Calculated properties

DFT (PBE) run on Au₃NbSe₃S (R3m), Ta substituting for Nb (TaNb), site fraction 1/4 finished: a = 8.521 Å, lattice parameter c = 10.76 Å, average distance from the dopant site to its 4 nearest neighbors = 2.474 Å, relative change in volume per atom = 0.270 %
DFT (PBEsol) run on KIn₂Ga₂ (I4/mmm) finished: a = 4.612 Å, lattice parameter c = 11.61 Å
DFT (PBEsol) run on TaMoN2 (P-3m1) finished: a = 2.869 Å, lattice parameter c = 5.734 Å
rev-vdW-DF2 run on GeSb2Se4 (R3m), I substituting for Se (next to 6 Sb), 6.25% I finished: a = 4.047 Å, lattice parameter c = 39.40 Å, average distance from the dopant site to its 6 nearest neighbors = 3.205 Å, relative change in volume per atom = 2.391 %
DFT (PBEsol) run on Cr, (111) film, thickness t ≈ 7 Å finished: a = 3.981 Å, mean nearest-neighbour distance = 2.287 Å, thickness between the outermost atoms = 6.025 Å
DFT-LDA run on Sn3GeO8 (Immm) finished: a = 6.237 Å, b lattice parameter = 6.568 Å, lattice parameter c = 6.584 Å, ρ = 6.855 g cm⁻³, mean nearest-neighbour distance = 1.953 Å, average distance from Ge to its 6 nearest neighbors = 1.919 Å
DFT (PBE) run on B20 RuSi, Fe substituting for Ru (FeRu), site fraction 1/16 finished: a = 4.720 Å, average distance from the dopant site to its 13 nearest neighbors = 2.667 Å, relative change in volume per atom = -0.974 %
DFT (PBEsol) run on B3N2P (Cm), O substituting for N (site 1 of 4), 1 in 12 finished: a = 10.17 Å, b lattice parameter = 2.795 Å, lattice parameter c = 6.761 Å, average distance from the dopant site to its 4 nearest neighbors = 1.764 Å, relative change in volume per atom = 1.206 %
DFT (PBEsol) run on LaRu₂As₂ (I4/mmm) finished: a = 4.171 Å, lattice parameter c = 10.51 Å, ρ = 8.917 g cm⁻³, mean nearest-neighbour distance = 2.589 Å, shortest nearest-neighbor distance = 2.420 Å [measured: a = 4.183, c = 10.59 Å (polycrystal)]
DFT (PBEsol) run on ScRuP (P6̄2m), S substituting for P (SP) (next to 6 Ru and 3 Sc), 16.7% S substitution finished: a = 6.446 Å, lattice parameter c = 3.643 Å, average distance from the dopant site to its 9 nearest neighbors = 2.485 Å, relative change in volume per atom = -0.151 %
DFT-LDA run on HfNbSiGeO8 (I-4m2) finished: a = 6.553 Å, lattice parameter c = 6.030 Å
DFT (PBEsol) run on TaNbAsP (Imm2) finished: a = 3.361 Å, b lattice parameter = 3.389 Å, lattice parameter c = 11.46 Å, ρ = 9.659 g cm⁻³, mean nearest-neighbour distance = 2.541 Å, shortest nearest-neighbor distance = 2.513 Å
DFT-LDA run on CuPt-ordered In₀.₅Ga₀.₅Sb finished: a = 4.409 Å, lattice parameter c = 21.65 Å
DFT (PBE) run on AgInCr₂O₈ (I4̄) (remark: doubtful) finished: a = 4.960 Å, lattice parameter c = 11.63 Å
DFT (PBE) run on ZrGeTe₄ (Cmc2₁) finished: a = 4.033 Å, b lattice parameter = 17.12 Å, lattice parameter c = 11.12 Å, ρ = 5.835 g cm⁻³, mean nearest-neighbour distance = 2.767 Å, shortest nearest-neighbor distance = 2.719 Å [measured: a = 3.986, b = 15.95, c = 11.021 Å (orthorhombic layered, single crystal XRD, on the paper's own axes)]
DFT (PBEsol) run on Li₂Au₅ (C2/m) finished: a = 9.477 Å, b lattice parameter = 2.795 Å, lattice parameter c = 8.626 Å, ρ = 14.59 g cm⁻³, mean nearest-neighbour distance = 2.737 Å, conventional unit-cell parameter β = 95.83 deg
DFT (PBEsol) run on ordered Sc₀.₆Ga₀.₄N (I4/mmm) finished: a = 3.107 Å, lattice parameter c = 21.90 Å, ρ = 5.410 g cm⁻³, mean nearest-neighbour distance = 2.162 Å, shortest nearest-neighbor distance = 2.153 Å
PBE+D3(BJ) run on alpha-SnO (P4/nmm), biaxially strained by -0.75% in the (001) plane finished: a = 3.808 Å, lattice parameter c = 4.780 Å [measured: unstrained SnO (B10 type, P4/nmm): a = 3.81, c = 4.82 Å]
DFT (r2SCAN) run on CaAg (Cmcm) finished: a = 4.115 Å, b lattice parameter = 11.32 Å, lattice parameter c = 4.618 Å [measured: a = 4.058, b = 11.457, c = 4.654 Å (diffraction, on the paper's own axes)]
DFT (r2SCAN) run on Mo (Im3̄m), Re at a substitutional site (ReMo), site fraction 1/32 finished: a = 3.153 Å, average distance from the dopant site to its 8 nearest neighbors = 2.727 Å, relative change in volume per atom = -0.210 %
PBE+D3(BJ) run on 2H-WSe₂, P substituting for Se (PSe), site fraction 1/16 finished: a = 3.281 Å, lattice parameter c = 12.58 Å, average distance from the dopant site to its 3 nearest neighbors = 2.412 Å, relative change in volume per atom = -1.295 %
DFT (PBE) run on PdZnAl₄ (I422), Sn substituting for Zn (SnZn), site fraction 1/4 finished: a = 6.254 Å, lattice parameter c = 5.170 Å, average distance from the dopant site to its 10 nearest neighbors = 2.802 Å, relative change in volume per atom = 3.518 %
rev-vdW-DF2 run on MgPbO₂ (P4mm) finished: a = 3.996 Å, lattice parameter c = 13.50 Å, ρ = 6.089 g cm⁻³, mean nearest-neighbour distance = 2.146 Å, avg. interlayer spacing = 13.50 Å
DFT (r2SCAN) run on SnSiO4 (Cmmm) finished: a = 6.254 Å, b lattice parameter = 6.426 Å, lattice parameter c = 2.950 Å, ρ = 5.904 g cm⁻³, mean nearest-neighbour distance = 1.834 Å, shortest nearest-neighbor distance = 1.753 Å